Q: What does DFT-r2SCAN give for Fe$_{8}$Ge$_{3}$SiZr$_{2}$ (Amm2) (↑↓↑↓ spin stacking of (100) planes)?
A: The volume is 13.7 Å³/atom.

Task: estimate the DFT-HSE06 result for O$_{9}$V$_{4}$ (Pnma) (+1.5% [010] uniaxial strain, lateral dimensions fixed).
Answer: net moment 0.15 μB/atom

Q: What does DFT-r2SCAN give for Au$_{4}$Bi$_{3}$Ga$_{3}$ (P3m1)?
A: The density is 11.48 g/cm³, the mean distance to the nearest neighbour is 2.733 Å, the lattice constant a is 4.454 Å, the lattice constant c is 13.68 Å and the mean distance from the Bi site to its first shell of neighbours is 3.148 Å.

Task: estimate the DFT-r2SCAN result for N$_{6}$Sr$_{3}$W$_{2}$ (I4/mmm).
Answer: density 7.226 g/cm³, mean distance to the nearest neighbour 2.119 Å, lattice constant a 3.956 Å, lattice constant c 20.99 Å and mean distance from the Sr site to its first shell of neighbours 2.672 Å

Task: estimate the DFT (LDA) result for Al$_{2}$BaO$_{6}$Sn (P4/mmm) (at a pressure of 12 GPa).
Answer: volume 9.9 Å³/atom

Q: What does DFT-r2SCAN give for AgMg$_{4}$Pd$_{2}$Rh (R$\bar{3}$m) ((0001) in-plane biaxial strain of +1%)?
A: The density of states within about 0.2 eV of the Fermi level is 0.405 states/eV per atom, the energy relative to the unstrained cell is 2.009 meV/atom and the mean in-plane stress, positive in tension is 2.043 GPa.

Q: What does DFT-PBEsol give for FePd4Co4 (C2/m)?
A: The density is 10.50 g/cm³, the mean distance to the nearest neighbour is 2.512 Å, the lattice constant a is 8.210 Å, the lattice constant b is 3.719 Å, the lattice constant c is 7.797 Å and the β of the conventional cell is 107.6 °.

Task: estimate the DFT-PBEsol result for Cu$_{5}$Ta$_{3}$ (P4/mmm) ((001) in-plane biaxial strain of +0.8%) (remark: doubtful).
Answer: energy relative to the unstrained cell 1.096 meV/atom

Task: estimate the DFT-HSE06 result for Ag2GeS3 (Cc) (+3% biaxial strain in the (001) plane, other dimensions held).
Answer: calculated band gap 1.29 eV
Experiment gives unstrained Ag2GeS3 (Cmc21) a band gap of 2.04 eV (powder, UV-vis diffuse reflectance).

Task: estimate the TASK result for Si$_{3}$Ta$_{3}$W (R3m).
Answer: density of states within about 0.2 eV of the Fermi level 0.456 states/eV per atom

Q: What does r2SCAN-L give for Se$_{6}$Ti$_{2}$Zr (C2/m)?
A: The density of states within about 0.2 eV of the Fermi level is 0.148 states/eV per atom.

Task: estimate the PET-MAD-S 1.6 (machine-learned potential) result for Al7P2AsSb4 (R3m).
Answer: lowest optical phonon at the zone centre (negative if imaginary) 33.25 cm⁻¹

Task: estimate the SOGGA result for AsLa$_{3}$S$_{3}$ (P2$_{1}$/m).
Answer: shear modulus (Hill average) 27.15 GPa, Young's modulus (Hill average) 71.52 GPa, Poisson's ratio (Hill average) 0.317, longitudinal speed of sound in a polycrystal 4.479 km/s, transverse speed of sound in a polycrystal 2.319 km/s and elastic Debye temperature 255.7 K

Q: What does rVV10 give for C4H8N2O2Se (P-1) (at 1.5 GPa) (remark: doubtful)?
A: The mean electron mass is 3.17 m_e.

Task: estimate the PET-OMat-S (machine-learned potential) result for cerium copper boride (CeCu3B2) (P6/mmm).
Answer: bulk modulus 143 GPa

Q: What does DFT (LDA) give for AlFeRu$_{2}$ (Fm$\bar{3}$m) ((110) in-plane biaxial strain of +1.6%) (remark: not the ground state)?
A: The calculated band gap is 0.00 eV.